{"formula": "AgP2Rb5", "sg": "P63/mmc, #194", "xc": "r2SCAN+rVV10", "heat of formation [eV per atom]": -0.36}
{"formula": "FeO3Rb", "sg": "Pnma, #62", "xc": "DFT (r2SCAN)", "ρ_calc [g/cm^3]": 3.67, "energy above the convex hull of competing phases [meV atom⁻¹]": 118, "energy of cohesion [eV per atom]": 4.19}
{"formula": "O6W2Zr", "sg": "P21/c, #14", "xc": "DFT (r2SCAN)", "net magnetic moment μ [μB/atom]": 0.00}
{"formula": "V13S24", "sg": "R-3", "xc": "hybrid DFT (HSE06)", "theoretical E_g [eV]": 0.37}
{"formula": "S2Sn", "sg": "Pnma, #62", "xc": "hybrid DFT (HSE06)", "theoretical E_g [eV]": 1.63, "observed": "S2Sn (2H polytype, hexagonal layered, P-3m1): band gap = 2.25 eV (single crystal, 300 K, FTIR optical absorption)"}
{"formula": "CInTiV", "sg": "P63mc, #186", "xc": "DFT (PBEsol)", "ρ_calc [g/cm^3]": 6.79, "energy above the convex hull of competing phases [meV atom⁻¹]": 3, "density of states at the Fermi level [per eV per atom]": 0.61}
{"formula": "Fe9O14", "sg": "P21/c, #14", "xc": "r2SCAN+U", "K_0 [GPa]": 203}
{"formula": "(3 1 -2) AlPt8 surface", "sg": "C2/m, #12", "xc": "DFT (r2SCAN)", "surface energy γ [J/m²]": 1.69}
{"formula": "Mo19N27", "sg": "P31m, #157", "xc": "DFT (r2SCAN)", "rigidity modulus [GPa]": 208, "E [GPa]": 517}
{"formula": "Mn3NaO7", "sg": "R-3, #148", "xc": "DFT (r2SCAN)", "remark": "the magnetic order is undecided", "largest local moment [μ_B]": 2.30, "saturation magnetisation μ_0M_s [T]": 0.71, "FM stabilisation energy against the most favourable competing order [meV per magnetic atom]": 1}
{"formula": "(1 0 0) Ag2SSnTe2 surface", "sg": "Cmc21, #36", "xc": "r2SCAN+rVV10", "EA (semi-local DFT) [eV]": 4.90, "ionisation energy I at the semilocal level [eV]": 5.06}
{"formula": "CsGe3Rh4", "sg": "P4/mmm, #123", "xc": "DFT (PBEsol)", "heat of formation [eV per atom]": -0.39}
{"formula": "V7Si", "sg": "I4/mmm", "xc": "DFT (r2SCAN)", "elongation of the equilibrium crystal shape": 1, "flatness of the minimum-surface-energy crystal shape": 1.06, "⟨γ⟩_Wulff [J/m²]": 2.64, "nanoparticle formation energy (size 5 nm) [eV per atom]": 0.072, "sphericity of the equilibrium crystal shape": 0.97}
{"formula": "CoTa2F12·2H2O", "sg": "P-1, #2", "xc": "r2SCAN+U+rVV10", "heat of formation [eV per atom]": -2.65}
{"formula": "DyNaO2", "sg": "C2/c, #15", "xc": "hybrid DFT (HSE06)", "remark": "4f levels left out", "theoretical E_g [eV]": 5.89}
{"formula": "Hf4KN9Ta2", "sg": "C2/m, #12", "xc": "DFT (r2SCAN)", "heat of formation [eV per atom]": -1.54}
{"formula": "S4TiTl4", "sg": "P-1, #2", "xc": "r2SCAN+rVV10", "ρ_calc [g/cm^3]": 6.55, "energy of cohesion [eV per atom]": 3.78}
{"formula": "Mo7Se20", "sg": "P3, #143", "xc": "r2SCAN+rVV10", "net magnetic moment μ [μB/atom]": 0.00}
{"formula": "Br8Cl7Ga8Tl", "sg": "P1, #1", "xc": "rev-vdW-DF2", "net magnetic moment μ [μB/atom]": 0.00}
{"formula": "HfPd2Ru2Zr2", "sg": "I4/mmm, #139", "xc": "DFT (r2SCAN)", "K_0 [GPa]": 183}
{"formula": "AlCHf2", "sg": "Cmcm, #63", "xc": "DFT (r2SCAN)", "ρ_calc [g/cm^3]": 10.32, "energy of cohesion [eV per atom]": 6.74, "density of states at the Fermi level [per eV per atom]": 0.281, "observed": "AlCHf2 (P63/mmc): density = 9.94 g/cm³ (theoretical density from lattice parameters)"}
{"formula": "CeBN2", "sg": "R-3c", "xc": "hybrid DFT (HSE06)", "theoretical minimum vertical gap between the valence and conduction bands [eV]": 2.12, "theoretical energy gap including spin-orbit interaction [eV]": 1.98}
{"formula": "Ge16Ru31Ti17", "sg": "I-43m, #217", "xc": "DFT (r2SCAN)", "K_0 [GPa]": 244}
{"formula": "Rh2SnZr", "sg": "I4/mmm, #139", "xc": "DFT (r2SCAN)", "rigidity modulus [GPa]": 67, "E [GPa]": 181}